Computed values

Within r2SCAN+U, Bi2MnIrO8 [Cmmm] is found to have a V/N of 12.7 A^3/atom.

Within r2SCAN, Ca2Ni4CuGe3 (calcium nickel copper germanide) [#115] is found to have a V/N of 15.8 A^3/atom.

MgSc6Se8 (magnesium scandium selenide) [#225] was studied in r2SCAN, where its V/N equals 21.5 A^3/atom.

Within r2SCAN, the Li-Gd-Hg-Pb compound LiGdHgPb [#216] is found to have a V/N of 24.5 A^3/atom.

CrFe [P4/nmm] was studied in r2SCAN, where its V/N equals 12.4 A^3/atom.

Within r2SCAN, Ti3Cr3Si5 [C2/m] is found to have a V/N of 13.2 A^3/atom.

Within r2SCAN, Hf6MnSi2 (hafnium manganese silicide) [#189] is found to have a V/N of 18.9 A^3/atom.

the W-Pd-Ag compound WPd6Ag [#123] was studied in r2SCAN, where its V/N equals 15.2 A^3/atom.

Within r2SCAN+rVV10, LiSn(NH2)3 [P21/c] is found to have a V/N of 10.5 A^3/atom.

Within r2SCAN, GdYB8 [Cmmm] is found to have a V/N of 10.2 A^3/atom.

Within r2SCAN, Ni6SiSb [#123] is found to have a V/N of 11.5 A^3/atom.

Within r2SCAN, lanthanum orthoborate (LaBO3) [#63] is found to have a V/N of 12.6 A^3/atom. Experimentally, LaBO3 (Pnma) has a volume of 12.52 Å³/atom (diffraction).

the La-Pd-In compound La5Pd6In11 [#65] was studied in r2SCAN, where its V/N equals 23.6 A^3/atom.

Within r2SCAN+rVV10, LiPbPaS4 (lithium lead protactinium sulfide) [#74] is found to have a V/N of 26.6 A^3/atom.

the Ti-Nb-V compound Ti6Nb2V [#12] was studied in r2SCAN, where its V/N equals 17.3 A^3/atom.

the Y-Mg-Pt compound Y2MgPt2 [#127] was studied in r2SCAN, where its V/N equals 22.1 A^3/atom.